Simulation summary

[rev-vdW-DF2] lead monoselenide (PbSe) (Cmcm, #63), +1.2% uniaxial strain along [100] (remark: without LO-TO splitting): maximum zone-center phonon frequency (no LO-TO splitting) = 136 1/cm
[MACE-MPA-0+D3(BJ) (machine-learned potential)] SrAl2HfO6 (I-42m, #121) (remark: without LO-TO splitting): maximum zone-center phonon frequency (no LO-TO splitting) = 766 1/cm
[PET-OMat-S (machine-learned potential)] MnFeNi6 (P4/mmm, #123) (remark: without LO-TO splitting): maximum zone-center phonon frequency (no LO-TO splitting) = 286 1/cm
[PET-OMAD-S+D3(BJ) (machine-learned potential)] ordered AlSe0.75S0.25 (P3m1, #156) (remark: without LO-TO splitting): maximum zone-center phonon frequency (no LO-TO splitting) = 473 1/cm
[PET-OMat-S (machine-learned potential)] ordered IrNiGe0.5Si0.5 (P3m1, #156) (remark: without LO-TO splitting): maximum zone-center phonon frequency (no LO-TO splitting) = 364 1/cm
[DFT (PBEsol)] Li2AuSn (F-43m) (remark: without LO-TO splitting): maximum zone-center phonon frequency (no LO-TO splitting) = 345 1/cm
[DFT (PBE)] NaBiZr2O6 (P4mm, #99) (remark: without LO-TO splitting): maximum zone-center phonon frequency (no LO-TO splitting) = 758 1/cm
[MEAM (force field)] carborundum (SiC) (R-3m, #166), +1.6% uniaxial strain along [11-20] (remark: without LO-TO splitting): maximum zone-center phonon frequency (no LO-TO splitting) = 1496 1/cm; vs experimental value: unstrained SiC (3C (zinc blende), F-43m): highest zone-centre phonon 797.5 cm⁻¹ (292 K, FTIR reflectance)
[CHGNet 0.3.0 (machine-learned potential)] ordered LiZn0.5Cd0.5P (P-4m2, #115), -2% uniaxial strain along [100] (remark: without LO-TO splitting): maximum zone-center phonon frequency (no LO-TO splitting) = 315 1/cm
[CHGNet 0.3.0 (machine-learned potential)] B2 CoFe (Pm-3m), -2% uniaxial strain along [110] (remark: without LO-TO splitting): maximum zone-center phonon frequency (no LO-TO splitting) = 194 1/cm
[MACE-MPA-0 (machine-learned potential)] AgAu2Sn (F-43m) (remark: without LO-TO splitting): maximum zone-center phonon frequency (no LO-TO splitting) = 107 1/cm
[MACE-MPA-0 (machine-learned potential)] Na3H6TaO7 (R3, #146) (remark: without LO-TO splitting): maximum zone-center phonon frequency (no LO-TO splitting) = 3177 1/cm
[PET-OMat-S (machine-learned potential)] MoSTe, nanosheet, +1% biaxial strain in its plane (remark: without LO-TO splitting): maximum zone-center phonon frequency (no LO-TO splitting) = 410 1/cm
[MACE-MPA-0 (machine-learned potential)] Sc2GaAlO6 (R3) (remark: without LO-TO splitting): maximum zone-center phonon frequency (no LO-TO splitting) = 644 1/cm
[rev-vdW-DF2] hexagonal boron nitride, -0.8% uniaxial strain along [1-100] (remark: without LO-TO splitting): maximum zone-center phonon frequency (no LO-TO splitting) = 1369 1/cm; vs experimental value: unstrained BN (hexagonal, AA' stacking, P63/mmc): highest zone-centre phonon 1367 cm⁻¹ (infrared spectroscopy)
[Stillinger-Weber (force field)] ordered ZnTe0.25Se0.75 (P-43m, #215) (remark: without LO-TO splitting): maximum zone-center phonon frequency (no LO-TO splitting) = 323 1/cm
[DFT-LDA] CaGaGeH (P3m1, #156) (remark: without LO-TO splitting): maximum zone-center phonon frequency (no LO-TO splitting) = 1227 1/cm
[MACE-MPA-0 (machine-learned potential)] Fe2Pt3Ni3 (C2/m) (remark: without LO-TO splitting): maximum zone-center phonon frequency (no LO-TO splitting) = 266 1/cm
[r2SCAN meta-GGA] 4H-germanium, +1% biaxial strain in the (0001) plane (remark: without LO-TO splitting): maximum zone-center phonon frequency (no LO-TO splitting) = 292 1/cm; vs experimental value: Ge (Fd-3m): highest zone-centre phonon 300 cm⁻¹ (at room temperature, by Raman spectroscopy, on intrinsic Ge)
[DFT (PBEsol)] hcp titanium (remark: without LO-TO splitting): maximum zone-center phonon frequency (no LO-TO splitting) = 194 1/cm
[rVV10] ReO3-type tungstia (remark: without LO-TO splitting): maximum zone-center phonon frequency (no LO-TO splitting) = 574 1/cm
[CHGNet 0.3.0 (machine-learned potential)] wurtzite gallium monophosphide (remark: without LO-TO splitting): maximum zone-center phonon frequency (no LO-TO splitting) = 229 1/cm; vs experimental value: GaP (zinc blende, F-43m): highest zone-centre phonon 367 cm⁻¹ (Raman spectroscopy)
[PET-OMat-S (machine-learned potential)] MnCoPdNi (Pmmm, #47) (remark: without LO-TO splitting): maximum zone-center phonon frequency (no LO-TO splitting) = 254 1/cm
[DFT (PBE)] AgCuCl2 (P3m1, #156), at 2 GPa (remark: without LO-TO splitting): maximum zone-center phonon frequency (no LO-TO splitting) = 263 1/cm